Compound, Space group, Theory, Result, experiment
stephanite (Ag5SbS4), -, optB88-vdW, formation energy per atom -0.13 eV per atom, -
α-KHF2, -, SCAN, formation energy per atom -2.45 eV per atom, formation enthalpy = -927.7 kJ/mol (298.15 K)
perovskite KZnF3, -, revPBE+D3, εs 9.7, "static permittivity = 8.6 (single crystal, infrared reflectivity at room temperature)"
kagome Fe3Sn2, R-3m, optB86b-vdW, V/N 15.8 Å³/atom, -